Computed values

Al1 Ga1 N6 Sc4 (space group Amm2, orthorhombic) (at the lattice parameters of Sc$_4$InAlN$_6$) was studied in r2SCAN, where its theoretical smallest direct gap equals 1.139 eV.

Ir1 Ru3 (space group Imm2, orthorhombic) was studied in r2SCAN, where its density of states within about 0.4 eV of the Fermi level equals 0.808 states/eV per atom, its highest zone-centre vibration of the computed cell equals 249.9 cm⁻¹ and its energy of mixing from Ru and Ir in the P63/mmc structure equals -69.33 meV/atom.

rock-salt ZnO (space group Fm-3m) (-1.5% uniaxial strain along [111], other dimensions held) was studied in r2SCAN+D4, where its static dielectric constant equals 21. Experiment gives unstrained ZnO (P63mc) a static permittivity of 8.5 (300 K).

Within r2SCAN, Be1 Cd3 Te4 (space group Cm, monoclinic) is found to have a transverse speed of sound in a polycrystal of 1.748 km/s and an elastic Debye temperature of 184.0 K.

Within HSE06, CaIn2S4 (space group Cccm) is found to have a theoretical smallest direct gap of 3.266 eV. Experimentally, CaIn2S4 (Fd-3m) has a band gap of 1.98 eV.

Ag1 Au1 Pd1 Sn1 (space group I$\bar{4}$m2, tetragonal) was studied in HSE06, where its theoretical band gap equals 0.0 eV.

Ca2 Cl1 Cu1 O2 (space group R$\bar{3}$m, rhombohedral) was studied in PET-OMAD-S+D3(BJ) (machine-learned potential), where its bulk modulus equals 70 GPa.

Fe2 Ga1 Ge1 (space group Fm$\bar{3}$m, cubic) was studied in PET-OMat-S (machine-learned potential), where its bulk modulus equals 175 GPa.

Within TASK, HfSeH2 (space group I4mm) is found to have a hole mass (harmonic mean over directions) of 0.249 m_e.

Within PBEsol, Br6 Mg1 Sn1 (space group R$\bar{3}$, rhombohedral) ((0001) in-plane biaxial strain of -3%) (remark: doubtful) is found to have a mean electronic relative permittivity of 5.479 and a long-wavelength refractive index (mean over directions) of 2.341.

Within HSE06, LaMnAsO6 (space group P312) (on the lattice of LaMnSbO6) is found to have a net magnetic moment of 0.3 μB per atom.

Within LDA, Cu1 Ga1 La1 Ni1 (space group R3m, rhombohedral) is found to have a density of states within about 0.2 eV of the Fermi level of 0.699 states/eV per atom and a mean Fermi velocity of 3.988 10⁵ m/s.

rock-salt InN (space group Fm-3m) (-1.6% biaxial strain in the (110) plane) was studied in LDA, where its volume equals 12 Å³ per atom. Measurements on unstrained InN (P63mc) find a volume of 15.39 Å³/atom (diffraction).

Ba1 S2 (space group I4/mcm, tetragonal) ((001) in-plane biaxial strain of +1%) was studied in r2SCAN, where its lattice constant a equals 6.427 Å, its lattice constant c equals 8.154 Å, its density equals 3.973 g/cm³, its mean distance to the nearest neighbour equals 2.501 Å, its shortest distance from S to its first shell of neighbours equals 2.108 Å and its longest distance from S to its first shell of neighbours equals 2.108 Å. In experiments on unstrained Ba1 S2 (YbS2 type, C2/c), the density is 3.84 g/cm³ (single crystal, X-ray density, X-ray diffraction).

B2Al4P3As3 (space group P3m1) was studied in r2SCAN, where its lowest optical phonon at the zone centre (negative if imaginary) equals 51.58 cm⁻¹.

Within r2SCAN, defect chalcopyrite CdAl$_2$Te$_4$ is found to have a static dielectric constant of 10.

Within MS2, ZrGeO4 (space group I41/a) (remark: doubtful: it includes the strain energy of another functional's geometry) is found to have a formation energy of -2.7 eV per atom.

Within PET-OMat-S (machine-learned potential), Ca2InSn (space group P4/mmm) is found to have a volume of 28 Å³ per atom.

Within r2SCAN, Ag1 K1 Se1 (space group P4/nmm, tetragonal) ([001], [110] shear strain component = +3.6%) is found to have a lowest optical phonon at the zone centre (negative if imaginary) of 41.49 cm⁻¹.

Within HSE06, magnetite (Fe$_3$O$_4$) (space group Fd$\bar{3}$m, cubic) (-3% uniaxial deformation along [001]) is found to have a theoretical band gap of 0.0 eV.

In1 Mg6 Sn1 (space group P$\bar{6}$m2, hexagonal) was studied in optB88-vdW (remark: doubtful: it includes the strain energy of another functional's geometry), where its formation energy equals 0.0 eV per atom.

Within MS-B86bl, GeSi3 (space group R-3) is found to have a density of states within about 0.2 eV of the Fermi level of 0.072 states/eV per atom.

Al1 In1 N4 Sc2 (space group P2/m, monoclinic) was studied in HSE06, where its theoretical band gap equals 2.6 eV.

Within GFN1-xTB (tight binding), skippenite (Bi$_2$Se$_2$Te) (space group R$\bar{3}$m, rhombohedral) ((0001) in-plane biaxial strain of -0.75%) is found to have a lowest optical phonon at the zone centre (negative if imaginary) of 51.21 cm⁻¹.